Calculated properties

PBEsol run on intermetallic CoPdMn2 (space group R-3m, no. 166) finished: calculated density = 9.002 g/cm³, mean NN distance = 2.484 angstrom, cell length a = 2.707 angstrom, cell parameter along the c axis = 24.00 angstrom, Mn–neighbour distance averaged over the 12 closest atoms = 2.623 angstrom
r2SCAN run on AlB2-type NbB2 (space group P6/mmm, no. 191) finished: calculated density = 6.867 g/cm³, mean NN distance = 2.008 angstrom, cell length a = 3.103 angstrom, cell parameter along the c axis = 3.322 angstrom, Nb–neighbour distance averaged over the 12 closest atoms = 2.443 angstrom; vs measured: density 6.97 g/cm³ (hexagonal), a = 3.096 Å (hexagonal)
r2SCAN run on Ni2Pd2GeSi (space group P4/mmm), 2 + 2 superlattice finished: calculated density = 8.345 g/cm³, mean NN distance = 2.373 angstrom, cell length a = 3.976 angstrom, cell parameter along the c axis = 10.85 angstrom, Ni–neighbour distance averaged over the 9 closest atoms = 2.554 angstrom, Pd–neighbour distance averaged over the 9 closest atoms = 2.666 angstrom
r2SCAN run on intermetallic Pt3Au (space group Pm-3m, no. 221) finished: calculated density = 20.51 g/cm³, mean NN distance = 2.818 angstrom, cell length a = 3.986 angstrom, Au–neighbour distance averaged over the 12 closest atoms = 2.818 angstrom
PBEsol run on intermetallic NbFe2Pt (space group P4/mmm, no. 123) finished: calculated density = 12.53 g/cm³, mean NN distance = 2.638 angstrom, cell length a = 3.809 angstrom, cell parameter along the c axis = 3.651 angstrom, Nb–neighbour distance averaged over the 12 closest atoms = 2.657 angstrom
HSE06 run on Zn2In2As2SeS (space group Pm), 1 + 1 superlattice finished: calculated density = 5.107 g/cm³, mean NN distance = 2.493 angstrom, cell length a = 7.143 angstrom, lattice parameter b = 4.164 angstrom, cell parameter along the c axis = 7.213 angstrom, interaxial angle β in the conventional cell = 109.7 degrees
PBEsol run on intermetallic FeCoNi2 (space group P4/mmm, no. 123) finished: calculated density = 9.119 g/cm³, mean NN distance = 2.440 angstrom, cell length a = 3.451 angstrom, cell parameter along the c axis = 3.550 angstrom, Co–neighbour distance averaged over the 12 closest atoms = 2.464 angstrom
r2SCAN run on Pb2SeS (space group R-3m), 1 + 1 superlattice finished: calculated density = 7.779 g/cm³, mean NN distance = 3.020 angstrom, cell length a = 4.297 angstrom, cell parameter along the c axis = 21.04 angstrom, S–neighbour distance averaged over the 6 closest atoms = 3.001 angstrom, Se–neighbour distance averaged over the 6 closest atoms = 3.076 angstrom
HSE06 run on SrLiCuO2 (strontium lithium copper oxide) (space group Imma, no. 74), SL with (m, n) = (1, 1) finished: calculated density = 4.418 g/cm³, mean NN distance = 1.955 angstrom, cell length a = 5.210 angstrom, lattice parameter b = 5.541 angstrom, cell parameter along the c axis = 9.898 angstrom, Cu–neighbour distance averaged over the 2 closest atoms = 1.839 angstrom
r2SCAN run on Mg2Zn4S4TeSe (space group Cm, no. 8) finished: calculated density = 3.951 g/cm³, mean NN distance = 2.380 angstrom, cell length a = 20.78 angstrom, lattice parameter b = 4.000 angstrom, cell parameter along the c axis = 6.914 angstrom, interaxial angle β in the conventional cell = 109.4 degrees
r2SCAN run on NaLiSc2S4 (sodium lithium scandium sulfide) (space group P3m1, no. 156), SL with (m, n) = (3, 3) finished: calculated density = 2.669 g/cm³, mean NN distance = 2.632 angstrom, cell length a = 3.715 angstrom, cell parameter along the c axis = 38.74 angstrom, Na–neighbour distance averaged over the 6 closest atoms = 2.854 angstrom, Li–neighbour distance averaged over the 6 closest atoms = 2.718 angstrom
r2SCAN run on FeRuN4 (iron ruthenium nitride) (space group P2/m, no. 10), SL with (m, n) = (1, 1) finished: calculated density = 7.098 g/cm³, mean NN distance = 1.550 angstrom, cell length a = 3.944 angstrom, lattice parameter b = 2.656 angstrom, cell parameter along the c axis = 4.756 angstrom, interaxial angle β in the conventional cell = 90.86 degrees
r2SCAN run on NiMoAs2 (space group P63/mmc) finished: calculated density = 8.329 g/cm³, mean NN distance = 2.438 angstrom, cell length a = 3.485 angstrom, cell parameter along the c axis = 11.54 angstrom, Ni–neighbour distance averaged over the 6 closest atoms = 2.397 angstrom
r2SCAN+D3(BJ) run on NbSeS (space group P-3m1, no. 164), SL with (m, n) = (4, 4) finished: calculated density = 5.496 g/cm³, mean NN distance = 2.524 angstrom, cell length a = 3.421 angstrom, cell parameter along the c axis = 24.32 angstrom, Se–neighbour distance averaged over the 3 closest atoms = 2.592 angstrom, S–neighbour distance averaged over the 3 closest atoms = 2.477 angstrom
PBEsol run on intermetallic RuNiAu2 (space group P4mm, no. 99) finished: calculated density = 15.91 g/cm³, mean NN distance = 2.598 angstrom, cell length a = 2.728 angstrom, cell parameter along the c axis = 7.763 angstrom, Ru–neighbour distance averaged over the 12 closest atoms = 2.682 angstrom
PBEsol run on monoclinic Cu2GeS3 finished: calculated density = 4.564 g/cm³, mean NN distance = 2.239 angstrom, cell length a = 6.384 angstrom, lattice parameter b = 11.13 angstrom, cell parameter along the c axis = 6.417 angstrom, interaxial angle β in the conventional cell = 109.2 degrees; vs measured: density 4.36 g/cm³, a = 5.3 Å (on the paper's own axes)
r2SCAN run on HgCu2SbSe2S2 (space group Cm), 2 + 2 superlattice finished: calculated density = 5.948 g/cm³, mean NN distance = 2.370 angstrom, cell length a = 11.55 angstrom, lattice parameter b = 8.072 angstrom, cell parameter along the c axis = 8.062 angstrom, interaxial angle β in the conventional cell = 93.90 degrees
r2SCAN run on Lu2BiO2 (lutetium bismuth oxide) (space group I4/mmm, no. 139) finished: calculated density = 10.26 g/cm³, mean NN distance = 2.448 angstrom, cell length a = 3.801 angstrom, cell parameter along the c axis = 13.24 angstrom, Lu–neighbour distance averaged over the 4 closest atoms = 2.186 angstrom; vs measured: a = 3.808 Å (powder)
PBEsol run on intermetallic FeCo2Pt2Pd3 (space group I4mm, no. 107), SL with (m, n) = (1, 1) finished: calculated density = 13.70 g/cm³, mean NN distance = 2.587 angstrom, cell length a = 3.790 angstrom, cell parameter along the c axis = 14.90 angstrom, Pt–neighbour distance averaged over the 12 closest atoms = 2.730 angstrom, Co–neighbour distance averaged over the 12 closest atoms = 2.603 angstrom
r2SCAN run on InGaV2O8 (indium gallium vanadium oxide) (space group P-1, no. 2), SL with (m, n) = (2, 2) finished: calculated density = 5.482 g/cm³, mean NN distance = 1.820 angstrom, cell length a = 4.611 angstrom, lattice parameter b = 5.605 angstrom, cell parameter along the c axis = 9.749 angstrom, In–neighbour distance averaged over the 6 closest atoms = 2.169 angstrom